{"formula": "orthorhombic NiSi", "sg": "Pmmn", "case": "-1.2% axial strain in the [010] direction", "xc": "DFT (PBEsol)", "frequency of the lowest Γ-point optical mode (negative values denote imaginary frequencies) [cm⁻¹]": 182.5}
{"formula": "rhombohedral LaAl3O6", "sg": "R3", "xc": "PBE+D3", "remark": "doubtful", "harmonic average of the effective mass of holes over crystal directions [mₑ]": 1.918}
{"formula": "orthorhombic HfPtGe2", "sg": "Pmn2_1", "xc": "PET-OMAD-S (machine-learned potential)", "remark": "without LO-TO splitting", "highest phonon wavenumber at q = 0 (without LO–TO splitting) [cm⁻¹]": 235}
{"formula": "Sr2TiNbS6", "sg": "P4/mmm", "xc": "DFT (PBE)", "volume [Å³ per atom]": 22.4}
{"formula": "Pt3SSe5", "case": "2D slab", "xc": "DFT (PBE)", "remark": "doubtful", "E_vac − E_VBM [eV]": 5.92}
{"formula": "Cu2BrI", "sg": "Pmc21", "xc": "HSEsol", "calculated bandgap [eV]": 2.22}
{"formula": "tetragonal Ba2ZrTiO6", "sg": "P4/mmm", "case": "ε_biax = -2% in the (001) plane", "xc": "DFT (PBE)", "remark": "doubtful", "strain-induced change in total energy [meV per atom]": 12.52}
{"formula": "tetragonal LaHf2TaO8", "sg": "I-4", "case": "fixed LuHf2TaO8 cell", "xc": "SCAN", "harmonic average of the effective mass of holes over crystal directions [mₑ]": 2.236}
{"formula": "monoclinic Ge2BiSbTeSe4", "sg": "Cm", "case": "ε_biax = -1.2% in the (100) plane", "xc": "PET-OMat-S (machine-learned potential)", "volume [Å³ per atom]": 29.1}
{"formula": "TaZrC2", "sg": "R-3m", "case": "on the lattice of TaNbC2", "xc": "PET-OMat-S (machine-learned potential)", "remark": "without LO-TO splitting", "highest phonon wavenumber at q = 0 (without LO–TO splitting) [cm⁻¹]": 729}
{"formula": "ZnSc2O4", "sg": "Fd-3m", "case": "-1% biaxial strain in the (001) plane", "xc": "r²SCAN+D3(BJ)", "strain-induced change in total energy [meV per atom]": 1.855, "average in-plane stress (tensile positive) [GPa]": -2.550}
{"formula": "Cs4Pb3GeBr12", "sg": "Im-3m", "xc": "HSE06@PBE", "calculated minimum direct band gap [eV]": 1.890}
{"formula": "rhombohedral SrMgSe2", "sg": "R-3m", "case": "ε_biax = +0.75% in the (0001) plane", "xc": "HSE06@PBE", "calculated bandgap [eV]": 3.20}
{"formula": "monoclinic CaHfTa2O8", "sg": "P2", "case": "-0.8% axial strain in the [001] direction", "xc": "DFT (PBE)", "volume [Å³ per atom]": 12.7}
{"formula": "monoclinic GaInO3", "sg": "Cm", "xc": "MACE-MPA-0+D3(BJ) (machine-learned potential)", "ΔE_f [eV atom⁻¹]": -1.85}
{"formula": "B1 PbTe", "measured": "smallest direct gap 0.32 eV (rocksalt, 300 K)", "xc": "HSE06@PBE", "calculated minimum direct band gap [eV]": 0.982}
{"formula": "rhombohedral Y2Ru3Ni", "sg": "R-3m", "case": "ε_biax = +3% in the (11-20) plane", "xc": "DFT (PBEsol)", "density of electronic states g(E) within roughly 0.2 eV on either side of the Fermi level [states/eV per atom]": 0.820, "strain-induced change in total energy [meV per atom]": 17.91, "average in-plane stress (tensile positive) [GPa]": 5.591}
{"formula": "tetragonal Pd4FePt3", "sg": "I4/mmm", "case": "fixed Ni4FePt3 cell", "xc": "DFT (PBEsol)", "largest on-site spin moment [μB]": 3.132}
{"formula": "GdScO3", "sg": "Pnma", "case": "+2% biaxial strain in the (001) plane", "measured": "unstrained GdScO3 (Pnma): volume 12.47 Å³/atom (diffraction)", "xc": "rigid-ion Morse (force field)", "volume [Å³ per atom]": 13.0}
{"formula": "InAl5N3P3", "sg": "P3m1", "xc": "DFT (PBEsol)", "density of electronic states g(E) within roughly 0.4 eV on either side of the Fermi level [states/eV per atom]": 0.087}
{"formula": "cubic Cs2PtI6", "sg": "Fm-3m", "case": "ε_biax = +2.4% in the (111) plane", "xc": "DFT-LDA", "strain-induced change in total energy [meV per atom]": 4.104, "average in-plane stress (tensile positive) [GPa]": 0.693}
{"formula": "Zr6NbN7", "sg": "R-3m", "case": "-1% biaxial strain in the (0001) plane", "xc": "DFT (PBEsol)", "volume [Å³ per atom]": 11.5}
{"formula": "Ti5SiN8", "sg": "R-3m", "xc": "DFT (PBE)", "ΔE_f [eV atom⁻¹]": -1.20}
{"formula": "BaPbSr2Hf4O12", "sg": "I4/mmm", "case": "at 10 GPa", "xc": "DFT (PBE)", "volumetric change [%]": -5.404}